Computed values

Boltzmann equation in r²SCAN gives Bi2 Ca1 Mg2 (P-3m1, trigonal) a ratio of coherence conductivity κ$_{c}$ to total lattice thermal conductivity κ$_{L}$ at 300 K (BTE with the r2SCAN functional) of 1.10 %, a κ$_{ph}$ anisotropy ratio (max/min, 300 K, r2SCAN-BTE) of 1.05, a lowest principal lattice thermal conductivity at 300 K from the phonon Boltzmann equation with r2SCAN force constants of 4.67 W/m·K, a mean relative phonon linewidth at 300 K (r2SCAN) of 1.5 % and a r2SCAN BTE lattice thermal conductivity at 300 K, averaged over x, y and z of 4.75 W/m·K. In the lab, it shows a thermal conductivity of 2.91 W/(m K) (polycrystal, 295 K, less the electrons' part, measured total less Wiedemann-Franz electronic part).
Boltzmann equation in r²SCAN gives ordoñezite (ZnSb$_{2}$O$_{6}$) a ratio of coherence conductivity κ$_{c}$ to total lattice thermal conductivity κ$_{L}$ at 300 K (BTE with the r2SCAN functional) of 1.86 %, a κ$_{ph}$ anisotropy ratio (max/min, 300 K, r2SCAN-BTE) of 1.05, a lowest principal lattice thermal conductivity at 300 K from the phonon Boltzmann equation with r2SCAN force constants of 19.05 W/m·K, a mean relative spectral width of the phonon modes at 300 K from Boltzmann transport theory at the r²SCAN level of 1.05 % and a r2SCAN direction-averaged lattice thermal conductivity κ$_{L}$ at 300 K of 19.38 W/m·K.
Boltzmann equation in r²SCAN gives SrZn2N2 (P-3m1) a ratio of coherence conductivity κ$_{c}$ to total lattice thermal conductivity κ$_{L}$ at 300 K (BTE with the r2SCAN functional) of 2.78 %, a κ$_{ph}$ anisotropy ratio (max/min, 300 K, r2SCAN-BTE) of 1.06, a lowest principal lattice thermal conductivity at 300 K from the phonon Boltzmann equation with r2SCAN force constants of 8.40 W/m·K, a mean relative spectral width of the phonon modes at 300 K from Boltzmann transport theory at the r²SCAN level of 3.22 %, a r2SCAN BTE lattice thermal conductivity at 300 K, averaged over x, y and z of 8.58 W/m·K and an isotropically averaged lattice contribution to the thermal conductivity for a crystallite size of 20 nm at 300 K (DFT, r2SCAN) of 3.88 W/m·K.
Boltzmann equation in r²SCAN predicts that T2-MgAl$_{2}$C$_{2}$ has a ratio of coherence conductivity κ$_{c}$ to total lattice thermal conductivity κ$_{L}$ at 300 K (BTE with the r2SCAN functional) of 2.13 %, a κ$_{ph}$ anisotropy ratio (max/min, 300 K, r2SCAN-BTE) of 1.53, a lowest principal lattice thermal conductivity at 300 K from the phonon Boltzmann equation with r2SCAN force constants of 14.36 W/m·K, a mean relative spectral width of the phonon modes at 300 K from Boltzmann transport theory at the r²SCAN level of 1.46 %, a r2SCAN BTE lattice thermal conductivity at 300 K, averaged over x, y and z of 19.42 W/m·K and an isotropically averaged lattice contribution to the thermal conductivity for a crystallite size of 20 nm at 300 K (DFT, r2SCAN) of 8.56 W/m·K.
Boltzmann equation in r²SCAN+rVV10 gives In2 Mg1 Te4 (I-4, tetragonal) a ratio of coherence conductivity κ$_{c}$ to total lattice thermal conductivity κ$_{L}$ at 300 K (BTE with the r2SCAN functional) of 1.35 %, a κ$_{lat}$ anisotropy (most conductive over least conductive direction) at T = 300 K in r2SCAN with a dispersion correction of 1.21, a vdW-corrected r2SCAN phonon thermal conductivity κ$_{ph}$ in the direction of poorest heat conduction at 300 K of 2.62 W/m·K, a mode-averaged phonon linewidth normalized by frequency at 300 K in r2SCAN with van der Waals corrections of 1.1 % and a r2SCAN BTE lattice thermal conductivity at 300 K, averaged over x, y and z of 2.80 W/m·K.
Boltzmann equation in r²SCAN predicts that La6 O12 U1 (R-3, rhombohedral) has a ratio of coherence conductivity κ$_{c}$ to total lattice thermal conductivity κ$_{L}$ at 300 K (BTE with the r2SCAN functional) of 9.31 %, a maximum-to-minimum directional phonon thermal conductivity ratio at 300 K from the r²SCAN functional of 1.21, a lowest directional κ$_{L}$ at 300 K (r2SCAN) of 4.13 W/m·K, a mean relative phonon linewidth at 300 K (r2SCAN) of 2.4 % and a r2SCAN BTE lattice thermal conductivity at 300 K, averaged over x, y and z of 4.42 W/m·K.
Boltzmann equation in r²SCAN gives scheelite-type HfGeO$_{4}$ a ratio of coherence conductivity κ$_{c}$ to total lattice thermal conductivity κ$_{L}$ at 300 K (BTE with the r2SCAN functional) of 2.99 %, a κ$_{ph}$ anisotropy ratio (max/min, 300 K, r2SCAN-BTE) of 1.42, a lowest principal lattice thermal conductivity at 300 K from the phonon Boltzmann equation with r2SCAN force constants of 9.72 W/m·K, a mean relative spectral width of the phonon modes at 300 K from Boltzmann transport theory at the r²SCAN level of 1.08 % and a r2SCAN direction-averaged lattice thermal conductivity κ$_{L}$ at 300 K of 12.5 W/m·K.
Boltzmann equation in r²SCAN+rVV10 gives OsSbTe (P21/c) a ratio of coherence conductivity κ$_{c}$ to total lattice thermal conductivity κ$_{L}$ at 300 K (BTE with the r2SCAN functional) of 0.35 %, a κ$_{ph}$ anisotropy ratio (max/min, 300 K, r2SCAN-BTE) of 1.15, a lowest principal lattice thermal conductivity at 300 K from the phonon Boltzmann equation with r2SCAN force constants of 20.67 W/m·K, a mean relative spectral width of the phonon modes at 300 K from Boltzmann transport theory at the r²SCAN level of 0.17 % and a r2SCAN BTE lattice thermal conductivity at 300 K, averaged over x, y and z of 22.19 W/m·K.
Boltzmann equation in r²SCAN gives Sr4PdO6 (R-3c) a ratio of coherence conductivity κ$_{c}$ to total lattice thermal conductivity κ$_{L}$ at 300 K (BTE with the r2SCAN functional) of 10.41 %, a κ$_{ph}$ anisotropy ratio (max/min, 300 K, r2SCAN-BTE) of 1.29, a lowest principal lattice thermal conductivity at 300 K from the phonon Boltzmann equation with r2SCAN force constants of 3.45 W/m·K, a mean relative spectral width of the phonon modes at 300 K from Boltzmann transport theory at the r²SCAN level of 1.87 % and a r2SCAN BTE lattice thermal conductivity at 300 K, averaged over x, y and z of 3.78 W/m·K.
Boltzmann equation in r²SCAN predicts that Mg8 N6 Zn1 (P6$_{3}$/mcm, hexagonal) has a ratio of coherence conductivity κ$_{c}$ to total lattice thermal conductivity κ$_{L}$ at 300 K (BTE with the r2SCAN functional) of 10.57 %, a maximum-to-minimum directional phonon thermal conductivity ratio at 300 K from the r²SCAN functional of 1.42, a lowest directional κ$_{L}$ at 300 K (r2SCAN) of 6.09 W/m·K, a mean relative phonon linewidth at 300 K (r2SCAN) of 2.5 % and a r2SCAN BTE lattice thermal conductivity at 300 K, averaged over x, y and z of 6.95 W/m·K.
Boltzmann equation in r²SCAN+rVV10 predicts that Sn1 Te4 Y2 (C2/m, monoclinic) has a ratio of coherence conductivity κ$_{c}$ to total lattice thermal conductivity κ$_{L}$ at 300 K (BTE with the r2SCAN functional) of 10.21 %, a κ$_{lat}$ anisotropy (most conductive over least conductive direction) at T = 300 K in r2SCAN with a dispersion correction of 1.57, a vdW-corrected r2SCAN phonon thermal conductivity κ$_{ph}$ in the direction of poorest heat conduction at 300 K of 0.93 W/m·K, a mode-averaged phonon linewidth normalized by frequency at 300 K in r2SCAN with van der Waals corrections of 3.1 % and a r2SCAN BTE lattice thermal conductivity at 300 K, averaged over x, y and z of 1.15 W/m·K.
Boltzmann equation in r²SCAN gives cuspidine-type Gd$_{4}$Ga$_{2}$O$_{9}$ a ratio of coherence conductivity κ$_{c}$ to total lattice thermal conductivity κ$_{L}$ at 300 K (BTE with the r2SCAN functional) of 20.24 % and a mean relative spectral width of the phonon modes at 300 K from Boltzmann transport theory at the r²SCAN level of 3.32 %.
Boltzmann equation in r²SCAN gives Mg3 S4 Zn1 (P-43m, cubic) a ratio of coherence conductivity κ$_{c}$ to total lattice thermal conductivity κ$_{L}$ at 300 K (BTE with the r2SCAN functional) of 1.53 %, a κ$_{ph}$ anisotropy ratio (max/min, 300 K, r2SCAN-BTE) of 1.00, a lowest principal lattice thermal conductivity at 300 K from the phonon Boltzmann equation with r2SCAN force constants of 17.73 W/m·K, a mean relative spectral width of the phonon modes at 300 K from Boltzmann transport theory at the r²SCAN level of 0.77 % and a r2SCAN direction-averaged lattice thermal conductivity κ$_{L}$ at 300 K of 17.7 W/m·K.
Boltzmann equation in r²SCAN predicts that In2 O5 Ti1 (Pnma, orthorhombic) has a ratio of coherence conductivity κ$_{c}$ to total lattice thermal conductivity κ$_{L}$ at 300 K (BTE with the r2SCAN functional) of 15.29 %, a maximum-to-minimum directional phonon thermal conductivity ratio at 300 K from the r²SCAN functional of 1.31, a lowest directional κ$_{L}$ at 300 K (r2SCAN) of 4.49 W/m·K, a mean relative phonon linewidth at 300 K (r2SCAN) of 3.5 % and a r2SCAN BTE lattice thermal conductivity at 300 K, averaged over x, y and z of 5.23 W/m·K.
Boltzmann equation in r²SCAN predicts that Bi2 Ge1 O5 (Cmc2$_{1}$, orthorhombic) has a ratio of coherence conductivity κ$_{c}$ to total lattice thermal conductivity κ$_{L}$ at 300 K (BTE with the r2SCAN functional) of 26.46 %, a κ$_{ph}$ anisotropy ratio (max/min, 300 K, r2SCAN-BTE) of 1.77, a lowest directional κ$_{L}$ at 300 K (r2SCAN) of 1.07 W/m·K, a mean relative spectral width of the phonon modes at 300 K from Boltzmann transport theory at the r²SCAN level of 4.68 % and a r2SCAN BTE lattice thermal conductivity at 300 K, averaged over x, y and z of 1.47 W/m·K.
Boltzmann equation in r²SCAN predicts that Tb2SeS2 (Immm) has a ratio of coherence conductivity κ$_{c}$ to total lattice thermal conductivity κ$_{L}$ at 300 K (BTE with the r2SCAN functional) of 1.37 %, a κ$_{ph}$ anisotropy ratio (max/min, 300 K, r2SCAN-BTE) of 1.85, a lowest principal lattice thermal conductivity at 300 K from the phonon Boltzmann equation with r2SCAN force constants of 4.05 W/m·K, a mean relative spectral width of the phonon modes at 300 K from Boltzmann transport theory at the r²SCAN level of 1.87 % and a r2SCAN direction-averaged lattice thermal conductivity κ$_{L}$ at 300 K of 6.18 W/m·K.
Boltzmann equation in r²SCAN+rVV10 predicts that Br1 P1 Sr2 (R-3m, rhombohedral) has a ratio of coherence conductivity κ$_{c}$ to total lattice thermal conductivity κ$_{L}$ at 300 K (BTE with the r2SCAN functional) of 2.53 %, a κ$_{lat}$ anisotropy (most conductive over least conductive direction) at T = 300 K in r2SCAN with a dispersion correction of 1.62, a vdW-corrected r2SCAN phonon thermal conductivity κ$_{ph}$ in the direction of poorest heat conduction at 300 K of 1.77 W/m·K, a mode-averaged phonon linewidth normalized by frequency at 300 K in r2SCAN with van der Waals corrections of 1.7 % and a r2SCAN BTE lattice thermal conductivity at 300 K, averaged over x, y and z of 2.51 W/m·K.
Boltzmann equation in r²SCAN+rVV10 predicts that SrZnOSe (P63mc) has a ratio of coherence conductivity κ$_{c}$ to total lattice thermal conductivity κ$_{L}$ at 300 K (BTE with the r2SCAN functional) of 1.76 %, a κ$_{ph}$ anisotropy ratio (max/min, 300 K, r2SCAN-BTE) of 1.70, a lowest principal lattice thermal conductivity at 300 K from the phonon Boltzmann equation with r2SCAN force constants of 3.61 W/m·K, a mean relative spectral width of the phonon modes at 300 K from Boltzmann transport theory at the r²SCAN level of 1.28 % and a r2SCAN BTE lattice thermal conductivity at 300 K, averaged over x, y and z of 5.31 W/m·K.
Boltzmann equation in r²SCAN predicts that Sr3Si2As4 (C2/c) has a ratio of coherence conductivity κ$_{c}$ to total lattice thermal conductivity κ$_{L}$ at 300 K (BTE with the r2SCAN functional) of 6.40 %, a κ$_{ph}$ anisotropy ratio (max/min, 300 K, r2SCAN-BTE) of 1.44, a lowest principal lattice thermal conductivity at 300 K from the phonon Boltzmann equation with r2SCAN force constants of 2.66 W/m·K, a mean relative spectral width of the phonon modes at 300 K from Boltzmann transport theory at the r²SCAN level of 1.04 % and a r2SCAN direction-averaged lattice thermal conductivity κ$_{L}$ at 300 K of 3.2 W/m·K.
Boltzmann equation in r²SCAN predicts that O4 Ru1 Sr1 (I4$_{1}$/a, tetragonal) has a ratio of coherence conductivity κ$_{c}$ to total lattice thermal conductivity κ$_{L}$ at 300 K (BTE with the r2SCAN functional) of 22.36 % and a mean relative phonon linewidth at 300 K (r2SCAN) of 4.4 %.
Boltzmann equation in r²SCAN gives trigonal LiNbO$_{3}$ a ratio of coherence conductivity κ$_{c}$ to total lattice thermal conductivity κ$_{L}$ at 300 K (BTE with the r2SCAN functional) of 10.13 %, a κ$_{ph}$ anisotropy ratio (max/min, 300 K, r2SCAN-BTE) of 1.34, a lowest principal lattice thermal conductivity at 300 K from the phonon Boltzmann equation with r2SCAN force constants of 4.12 W/m·K, a mean relative spectral width of the phonon modes at 300 K from Boltzmann transport theory at the r²SCAN level of 2.99 % and a r2SCAN direction-averaged lattice thermal conductivity κ$_{L}$ at 300 K of 4.59 W/m·K. Measurements on it find a thermal conductivity of 4.18 W/(m K).
Boltzmann equation in r²SCAN predicts that Cu2CdGeTe2S2 (C2) has a ratio of coherence conductivity κ$_{c}$ to total lattice thermal conductivity κ$_{L}$ at 300 K (BTE with the r2SCAN functional) of 2.06 %, a κ$_{ph}$ anisotropy ratio (max/min, 300 K, r2SCAN-BTE) of 1.14, a lowest principal lattice thermal conductivity at 300 K from the phonon Boltzmann equation with r2SCAN force constants of 3.45 W/m·K, a mean relative spectral width of the phonon modes at 300 K from Boltzmann transport theory at the r²SCAN level of 2.38 % and a r2SCAN direction-averaged lattice thermal conductivity κ$_{L}$ at 300 K of 3.75 W/m·K.
Boltzmann equation in r²SCAN gives cristobalite-type BAsO$_{4}$ (I-4, tetragonal) a ratio of coherence conductivity κ$_{c}$ to total lattice thermal conductivity κ$_{L}$ at 300 K (BTE with the r2SCAN functional) of 0.26 %, a κ$_{ph}$ anisotropy ratio (max/min, 300 K, r2SCAN-BTE) of 1.20, a lowest principal lattice thermal conductivity at 300 K from the phonon Boltzmann equation with r2SCAN force constants of 34.86 W/m·K, a mean relative spectral width of the phonon modes at 300 K from Boltzmann transport theory at the r²SCAN level of 0.70 % and a r2SCAN direction-averaged lattice thermal conductivity κ$_{L}$ at 300 K of 39.45 W/m·K.
Boltzmann equation in r²SCAN predicts that CaFeOSe (Pnma) has a ratio of coherence conductivity κ$_{c}$ to total lattice thermal conductivity κ$_{L}$ at 300 K (BTE with the r2SCAN functional) of 3.66 % and a mean relative spectral width of the phonon modes at 300 K from Boltzmann transport theory at the r²SCAN level of 1.69 %.